Computed values

crystal  symmetry  case  method  remark  result  measured
HCHO* ⟶ HCO* + H* dissociation on the mixed Ru/Si-terminated (110) facet of RuSi (CsCl type)  -  -  optB88-vdW//rev-vdW-DF2  the same calculation in rev-vdW-DF2 missed its lab check  forward barrier E_a,fwd, referenced to the adsorbed reactant 0.70 eV; E_a,app (from the gas-phase reactant) -0.35 eV  -
Si at the (20-21)[1-210] symmetric tilt grain boundary in hcp Ru  -  one solute atom per 0.72 nm²  r2SCAN meta-GGA  this method missed its lab check  ΔE_seg for the most stable segregation site, bulk Ru substitutional reference (negative = attractive) -0.66 eV  -
the reaction SiClI* → SiI* + Cl* on Ni/Si-terminated NiSi(111)  -  -  harmonic transition-state theory on RPBE//rev-vdW-DF2  the surface itself rearranges; a bond is so stretched that an adsorbate may be little more than its pieces; no saddle, as the path falls straight to the products; further bonds break past the saddle  log10 of the forward rate constant in s⁻¹ at 200 °C 9.6; log10 of the forward rate constant in s⁻¹ at 300 °C 10.0; log10 of the forward rate constant in s⁻¹ at 400 °C 10.4  -
polar orthorhombic (Pca21) HfO2 with Be on 3.12% of the cation sites and compensating vacancies on 1.56% of the O sites  -  (111) film at 0% biaxial strain, one quasi-random Hf31BeO63 cell  HSE06 on r2SCAN+rVV10 geometries  not checked against measurements  computed electronic band gap (counting any defect levels) 5.40 eV  -
RhSi  Pnma  H migration by the interstitial mechanism, at the highest saddle for diffusion along [010], H next to 1 Rh and 2 Si  r2SCAN meta-GGA  rough, from a coarse k-mesh  relaxation volume 2.9 Å³  -
the Σ29 (423)[11-2] symmetric tilt grain boundary in bcc Ta  -  -  r2SCAN meta-GGA  -  distance from the centre of the largest interstitial void to the nearest atomic nucleus 2.14 Å  -
amorphous In-Ga oxide (In:Ga = 3:1)  -  In atom (bonded to 6 O at 2.09 to 2.55 Å), defect-free, quenched sample 1  r2SCAN meta-GGA  such values missed their lab check, which had only other elements; a learned potential made the glass  ¹¹⁵In nuclear quadrupole coupling constant (C_Q) 329 MHz; quadrupolar asymmetry parameter η_Q 0.70  -
a-SiO₂ with a surface OH coverage of 4.1 per nm²  -  reaction O-H* + Hf(NEtMe)4 → O-Hf(NEtMe)3* + HNEtMe (with further changes of bonds; Hf(NEtMe)4 = tetrakis(ethylmethylamido)hafnium), 10 Pa gas pressure, 1.45 nm² cell  transition-state theory on HSE06-D3(BJ)//r2SCAN+rVV10  not checked against measurements; an upper limit; one patch of a glass that a learned potential made; other bonds change too; the slab has a lower form  Arrhenius desorption energy E_des of the gaseous product, T = 250 °C 1.17 eV; log10 k_des (k_des in s⁻¹) for the gaseous product at 250 °C 6.7  -
(11-26)[1-100] symmetric tilt grain boundary of hcp Ti  -  -  r2SCAN + Landauer transport  this method missed its lab check; a lower structure may exist  specific resistance (resistance × area) 1.54 fΩ m²; average reflection probability R 50.8 %; ballistic Landauer conductance per unit area 0.3310 ×10¹⁵ S/m²  -
a-InGaZnO₄  -  O atom (neighbours Ga at 2.05 Å (which has 6 O), In at 2.11 Å (6 O), In at 2.15 Å (3 O), In at 2.25 Å (5 O); 2.14 Å from the defect) at an O vacancy (charge 0; the missing O was bonded to 3 In and 1 Ga; nearest metals In at 1.7 Å, In at 2.2 Å, Ga at 2.2 Å, In at 2.3 Å and Ga at 3.5 Å)  r2SCAN with half a core hole  such values missed their lab check; a learned potential made the glass; it may ionize in a larger cell  chemical shift of the O K absorption edge onset vs. the same atom with the defect absent -0.22 eV; O K-edge absorption centroid shift relative to the same atom without the defect -0.47 eV  -
the gas-phase dissociative electron attachment e⁻ + nPrCHO → CH3CH2CHCHO + H⁻  -  parent molecule: butanal  ωB97M-V//ωB97X-D3(BJ)  not checked against measurements  thermodynamic threshold energy at 0 K 3.02 eV  -
hydroxylated wurtzite ZnO(0001), with 5.6 bridging OH per nm²  -  surface Zn atom (bonded to 5 O; 1.2 Å below the adsorbate-free surface's top heavy atom; one of 2 alike) beside the adsorbed product of the step OH* + EtSH → SEt* + H2O, coverage 0.92 per nm²  HSE06 ΔSCF on r2SCAN+rVV10 geometries  its lab check passed, but had no case like this; the slab has an unscreened polarization field; the slab's own field lowers the top's lines by roughly 0.2 eV against the substrate's; its calibration, in a metal, may not carry over; the product may have lower forms  Zn 2p3/2 XPS peak position on a binding-energy scale zeroed at the adsorbate-free surface's vacuum level and calibrated with one measured line 1024.26 eV  -
β-titanium trichloride  No. 193  -  rev-vdW-DF2  has imaginary modes; open d shells are described poorly without a U  average volume per atom 23.8 Å^3/atom  volume = 24.77 Å³/atom (diffraction)
α-aluminum oxide  No. 167  Re atom occupying an Al lattice site (ReAl), defect density 1e20 cm-3, +1 charge state, 3 unpaired spins, electron-phonon scattering not included  r2SCAN + T-matrix and Boltzmann transport  this method missed its lab check on dopants that give free carriers; the defect's scattering is probably a little low; leaves out scattering by the defect's spin or reorientation; may not be converged in the phonon mesh  lattice thermal conductivity perpendicular to the c axis at room temperature 25.5 W/(m K); κ_L ∥ c at room temperature 26.4 W/(m K)  -
a-HfO₂ with a surface OH coverage of 6.7 per nm²  -  reaction O-H* + HfCpCl3 → O-HfCl3* + CpH (HfCpCl3 = trichloro(cyclopentadienyl)hafnium), 1.19 nm² supercell  HSE06-D3(BJ)//r2SCAN+rVV10  not checked against measurements; one patch of a glass that a learned potential made  reaction energy to the adsorbed products, relative to the separated reactants -1.82 eV; ΔE_r for non-interacting reactants going to non-interacting products -1.55 eV; product desorption energy 0.27 eV  -
the gas-phase protolysis WCl5 + CH3CH(CH3)OH → W(CH3CH(CH3)O)Cl4 + HCl  -  -  transition-state theory with Eckart tunneling on PBE0-D3(BJ)//ωB97X-D3(BJ)  the same calculation in ωB97M-V missed its lab check on rates; overstated, as the saddle lies below the reactants; strong spin-orbit coupling is left out  common logarithm of the high-pressure limiting rate coefficient in cm³ molecule⁻¹ s⁻¹ at 100 °C -12.7; common logarithm of the high-pressure limiting rate coefficient in cm³ molecule⁻¹ s⁻¹ at 200 °C -13.2; common logarithm of the high-pressure limiting rate coefficient in cm³ molecule⁻¹ s⁻¹ at 300 °C -13.5; common logarithm of the high-pressure limiting rate coefficient in cm³ molecule⁻¹ s⁻¹ at 400 °C -13.7  -